Compound, Symmetry, System, Functional, Mean atomic volume [Å3/atom], experimental value
YAl4BN6, "P3m1, trigonal", at 6 gigapascals, PBE, 10.7, -
MgZn2O3, "P6_3mc, hexagonal", -, rigid-ion Morse (force field), 11.8, -
Ge3Sn, P-4m2, -2% biaxial strain in the (100) plane, GFN1-xTB (tight binding), 25.6, -
chalcopyrite CuGaSe2, -, "biaxial ε∥ = +1%, (001) plane", PBE, 22.8, "unstrained CuGaSe2 (I-42d): volume = 21.76 Å³/atom (293 K, diffraction)"